DFT results

Formula; Space group; Case; Functional; Result; lab value
Mg5ZnTe6; P-31m; -2% [0001] uniaxial strain; HISS+SOC; computed energy band gap 0.44 eV; -
AuZn; Pmma; -; BEEF-vdW; V/N 16.7 Å³ per atom; AuZn (Pm-3m): volume 16.23 Å³/atom (diffraction)
YTa2Ge2; I4/mmm; -; LDA; computed energy band gap 0.00 eV; -
La2SeSPo; Cm; -; PET-MAD-S 1.6+D3(BJ) (machine-learned potential); V/N 31.5 Å³ per atom; -